UAs$_2$ (No. 129) was studied in MACE-MPA-0 (machine-learned potential), where its volume equals 21.2 Å³/atom. When it is measured, the volume is 21.15 Å³/atom (diffraction).

Within DFT-PBEsol, Fe$_4$ScSrGe$_4$ (No. 12) is found to have a volume of 15.7 Å³/atom.

SbPOCl$_8$ (No. 62) (1 GPa) was studied in PET-OMat-S+D3(BJ) (machine-learned potential), where its volume equals 24.5 Å³/atom. In experiments on SbPOCl8 (Pnma) at ambient pressure, the volume is 26.86 Å³/atom (diffraction).

Within DFT (r2SCAN), ZnHg$_4$Se$_4$Te (No. 44) ((001)-plane biaxial strain: -1%) is found to have a volume of 29.2 Å³/atom.